Calculated properties

angelellite (Fe₄As₂O₁₁) [P1̄, no. 2] / HISS (remark: not the ground state) / theoretical widest gap near the Fermi level: 3.462 eV / theoretical gap between filled and empty levels: 3.462 eV / largest spin moment on one atom: 4.219 μB [expt.: ordered moment 4.37 μB (for Fe, neutron powder diffraction)]